Calculated properties

Ge1 Si2 in P-3m1, biaxially strained by -1.2% in the (0001) plane ({111} in cubic notation) by r²SCAN+rVV10 → theoretical widest gap near the Fermi level 0.482 eV, theoretical gap between filled and empty levels 0.482 eV
ordered Mg0.5Cd0.5Te in R3m, biaxially strained by +0.75% in the (0001) plane ({111} in cubic notation) by HSE06+D3(BJ) → theoretical widest gap near the Fermi level 2.222 eV, theoretical gap between filled and empty levels 2.222 eV
LiInO2 (lithium indium oxide) in P4/nmm, manganese-for-lithium substitution (Mn_Li), 25% Mn-doped, at a (001) biaxial strain of +1.5% (ordered structure's axes) by DFT-PBEsol (remark: doubtful: the moment doesn't fit the electron count, so bands are partly filled on this k-mesh) → theoretical widest gap near the Fermi level 0.663 eV, theoretical gap between filled and empty levels 0.000 eV [expt.: LiInO2 (I41/amd): optical gap = 4.0 eV (from a Tauc plot, at an unstated temperature, by diffuse reflectance, on a powder)]
Ge3 Pt4 Si1 Ti4 in Amm2, scandium-for-titanium substitution (Sc_Ti) (site 2 of 3), 1 out of 8 by optB88-vdW → theoretical widest gap near the Fermi level 0.802 eV, theoretical gap between filled and empty levels 0.000 eV
C2 Hf1 Si1 in P3m1, phosphorus-for-carbon substitution (P_C) (site 6 of 6), with 16.7% phosphorus by DFT-PBEsol → theoretical widest gap near the Fermi level 0.378 eV, theoretical gap between filled and empty levels 0.000 eV
chalcopyrite cadmium germanium phosphide, indium-for-cadmium substitution (In_Cd), with 25% indium by DFT (LDA) → theoretical widest gap near the Fermi level 0.542 eV, theoretical gap between filled and empty levels 0.000 eV [expt.: undoped CdGeP2 (chalcopyrite, I-42d): band gap = 1.8 eV (298 K)]
Mg2SSe in P-4m2, I substituting for Se, 1 in 8 by mBJ → theoretical widest gap near the Fermi level 3.668 eV, theoretical gap between filled and empty levels 0.000 eV
ordered Ga0.125Al0.875N in Cm, neutral missing nitrogen atom (v_N) (site 8 of 8), 32-site supercell by DFT (LDA) → theoretical widest gap near the Fermi level 2.478 eV, theoretical gap between filled and empty levels 0.000 eV
ordered Ga0.8Al0.2P in R3m, tin-for-gallium substitution (Sn_Ga) (site 4 of 4), with 8.33% tin by DFT-PBE (remark: doubtful) → theoretical widest gap near the Fermi level 1.437 eV
Cd3 S1 Se1 Te1 in P3m1, neutral tellurium-on-sulfur antisite (Te_S), 24-atom supercell, -1.5% in-plane biaxial strain, (0001)-oriented in the ordered crystal's frame by DFT-HSE06 → theoretical widest gap near the Fermi level 1.010 eV, theoretical gap between filled and empty levels 1.010 eV
Se1 Te2 Zn3 in I-4m2, neutral missing tellurium atom (v_Te), 30-site supercell by HSE06@PBE → theoretical widest gap near the Fermi level 2.074 eV, theoretical gap between filled and empty levels 2.074 eV
Ge2As2Te5 in P-3m1 by DFT (LDA) → theoretical widest gap near the Fermi level 0.326 eV, theoretical gap between filled and empty levels 0.326 eV
As1 O4 Sb1, 2D slab by DFT-PBEsol → theoretical widest gap near the Fermi level 3.496 eV, theoretical gap between filled and empty levels 3.496 eV
YSb (yttrium antimonide) in F-43m, zirconium-for-yttrium substitution (Zr_Y), 1 out of 16 by DFT-r2SCAN → theoretical widest gap near the Fermi level 1.638 eV, theoretical gap between filled and empty levels 0.000 eV
Cd2 Se1 Te2 Zn1 in Imm2, magnesium-for-zinc substitution (Mg_Zn), 1 out of 5 by r²SCAN0 → theoretical widest gap near the Fermi level 2.701 eV, theoretical gap between filled and empty levels 2.701 eV
Hf2 O8 Ti1 Zr1 in Pm, neutral hafnium interstitial (Hf_i), 24-site supercell by DFT-HSE06 → theoretical widest gap near the Fermi level 3.580 eV, theoretical gap between filled and empty levels 1.014 eV
ordered AlAs0.75Sb0.25 in Pmm2 by PBE+D3(BJ) → theoretical widest gap near the Fermi level 0.836 eV, theoretical gap between filled and empty levels 0.836 eV
Mo3 Se1 Te7 W1 in P3m1, neutral tungsten-on-molybdenum antisite (W_Mo) (site 3 of 3), 36-site supercell by HSE06@PBE → theoretical widest gap near the Fermi level 0.930 eV, theoretical gap between filled and empty levels 0.930 eV
MgZnCl4 in P-4m2, Au substituting for Mg, 1 in 4 by r²SCAN+D3(BJ) → theoretical widest gap near the Fermi level 2.993 eV, theoretical gap between filled and empty levels 0.377 eV
SnSi3C4 in P3m1, Sb substituting for Si (site 2 of 3), 1 in 12 by DFT-PBE → theoretical widest gap near the Fermi level 0.965 eV, theoretical gap between filled and empty levels 0.000 eV
AlP (aluminum phosphide) in I-4m2, germanium-for-phosphorus substitution (Ge_P), doped at 1 in 27, biaxially strained by -0.8% in the (001) plane by PBE0 → theoretical widest gap near the Fermi level 1.166 eV, theoretical gap between filled and empty levels 0.910 eV, net spin moment of the cell 1 μB, largest spin moment on one atom 0.235 μB [expt.: undoped AlP (F-43m): band gap = 2.45 eV (300 K, indirect)]
ordered Ge1.5Si1.5N4 in P-6 by DFT-HSE06 → theoretical widest gap near the Fermi level 4.872 eV, theoretical gap between filled and empty levels 4.872 eV
Ge1 Si4 Sn1 in P-1, neutral silicon-on-germanium antisite (Si_Ge), 36-site supercell by HSE06@PBE → theoretical widest gap near the Fermi level 0.997 eV, theoretical gap between filled and empty levels 0.997 eV
Al3AsSb2 in Cm, neutral As-on-Sb antisite, 30-atom cell by DFT-r2SCAN → theoretical widest gap near the Fermi level 1.402 eV, theoretical gap between filled and empty levels 1.402 eV
YSc2InN4 in R3m, neutral Sc-on-Y antisite, 32-atom cell by DFT-PBE → theoretical widest gap near the Fermi level 0.762 eV, theoretical gap between filled and empty levels 0.762 eV
ordered WS1.75Se0.25 in P3m1 by HSE06@PBE → theoretical widest gap near the Fermi level 1.248 eV, theoretical gap between filled and empty levels 1.248 eV
Ga2 In1 O6 Sc1 in P3m1, neutral missing oxygen atom (v_O) (next to 1 Ga and 3 In), 30-site supercell by DFT-PBE → theoretical widest gap near the Fermi level 0.987 eV, theoretical gap between filled and empty levels 0.479 eV
Cd1 Mg1 O3 Zn1 in P3m1, neutral missing cadmium atom (v_Cd) (site 1 of 2), 36-site supercell by r²SCAN0+D4 (remark: doubtful) → theoretical widest gap near the Fermi level 1.241 eV
ordered Ge0.375Si0.625 in R3m, carbon-for-germanium substitution (C_Ge) (site 5 of 6), 1 out of 18 by HSEsol → theoretical widest gap near the Fermi level 0.946 eV, theoretical gap between filled and empty levels 0.946 eV
SnSi4Ge5 in I-4, Ga substituting for Si, 1 in 12 by DFT (LDA) → theoretical widest gap near the Fermi level 0.366 eV, theoretical gap between filled and empty levels 0.000 eV
Cd1 Mg1 S1 Se1 in P3m1, neutral missing magnesium atom (v_Mg), 36-site supercell by DFT (LDA) → theoretical widest gap near the Fermi level 1.519 eV, theoretical gap between filled and empty levels 0.000 eV
Cd1 Hg1 S1 Se1 in R3m, neutral cadmium-on-mercury antisite (Cd_Hg), 28-site supercell by HSEsol → theoretical widest gap near the Fermi level 0.787 eV, theoretical gap between filled and empty levels 0.787 eV